Computed values

Ni2Ta4S11O (Cm, No. 8)
functional: DFT-PBEsol
density of states within about 0.4 eV of the Fermi level: 0.474 states/eV per atom
highest zone-centre vibration of the computed cell: 655.6 cm⁻¹

Ca2BN2Br (R-3m, No. 166)
functional: MS-B86bl
formation energy: -1.37 eV per atom

YWN3 (R3c, No. 161)
functional: DFT-r2SCAN
lowest optical phonon at the zone centre (negative if imaginary): 129.6 cm⁻¹
mean electronic relative permittivity: 10.87
long-wavelength refractive index (mean over directions): 3.296

Sc2CuAl (P4/mmm, No. 123)
functional: DFT-PBEsol
remark: without LO-TO splitting
highest zone-center phonon: 284 cm⁻¹

Rh2Ni2Mg3In (Fmmm, No. 69)
functional: DFT-HSE06
formation energy: -0.50 eV per atom

CoNi7 (Fm-3m, No. 225)
functional: PET-OMat-S (machine-learned potential)
volume: 10.8 Å³ per atom

Mg2AgAlSe4 (I-42m, No. 121)
functional: DFT-r2SCAN
volume: 25.5 Å³ per atom

ZrNi2Si2 (I4/mmm, No. 139)
functional: DFT-r2SCAN
remark: without LO-TO splitting
highest zone-center phonon: 493 cm⁻¹

Ag2CdTiSe2Te2 (Fmm2, No. 42)
functional: optB88-vdW
calculated band gap: 0.17 eV

GaAlSb2 (R3m, No. 160), at a pressure of 2 GPa
functional: PET-OMAD-S (machine-learned potential)
volume: 27.8 Å³ per atom

Cd4Te3Se (Amm2, No. 38)
functional: DFT-PBEsol
formation energy: -0.38 eV per atom

InAl4BAs6 (P3m1)
functional: DFT-PBEsol
elastic constant C44: 33.91 GPa
Poisson's ratio (Hill average): 0.283
Vickers hardness (empirical estimate): 5.560 GPa
longitudinal speed of sound in a polycrystal: 5.344 km/s
transverse speed of sound in a polycrystal: 2.939 km/s
elastic Debye temperature: 347.1 K

MoSnS2Se2 (Pm, No. 6)
functional: rev-vdW-DF2
bulk modulus: 34 GPa

MnFe2In (Fm-3m, No. 225)
functional: DFT-PBEsol
remark: not the ground state; doubtful: the cells may be in different spin or electronic states, so their differences needn't come from the stated change; without LO-TO splitting
highest zone-center phonon: 261 cm⁻¹

Ba2BiSbO6 (C2/m), +2% uniaxial strain along [100]
functional: DFT-HSE06
calculated smallest direct gap: 3.907 eV

Mg5ZrPd3Zn3 (Imm2, No. 44)
functional: DFT-PBEsol
lowest optical phonon at the zone centre (negative if imaginary): 22.85 cm⁻¹

NiAs-type scandium monotelluride, +3% uniaxial strain parallel to [11-20]
functional: DFT (LDA)
lowest optical phonon at the zone centre (negative if imaginary): 123.7 cm⁻¹

AuTeH (P-1, No. 2)
functional: rVV10
density of states within about 0.2 eV of the Fermi level: 0.128 states/eV per atom
shear modulus (Hill average): 7.53 GPa
Young's modulus (Hill average): 20.15 GPa
Poisson's ratio (Hill average): 0.338
longitudinal speed of sound in a polycrystal: 2.066 km/s
transverse speed of sound in a polycrystal: 1.023 km/s

Rb4Li4TeSe3 (I4mm)
functional: DFT-PBEsol
static dielectric constant: 8.8

AlGa3N2Sb2 (P3m1, No. 156)
functional: MACE-MPA-0 (machine-learned potential)
bulk modulus: 55 GPa

CaHgO2 (P63/mmc, No. 194)
functional: DFT-HSE06
bulk modulus: 72 GPa

silver indium telluride (I-42d, No. 122), +1.5% uniaxial strain parallel to [110]
functional: DFT-r2SCAN
volume: 34.2 Å³ per atom
experiment: unstrained AgInTe2 (I-42d): volume = 33.02 Å³/atom (diffraction)

ReAlPb (P4/nmm, No. 129)
functional: vdW-DF3-opt1
density of states within about 0.2 eV of the Fermi level: 0.623 states/eV per atom

Cd6S2SeTe3 (P3m1, No. 156)
functional: DFT-r2SCAN
electron effective mass: 0.10 electron masses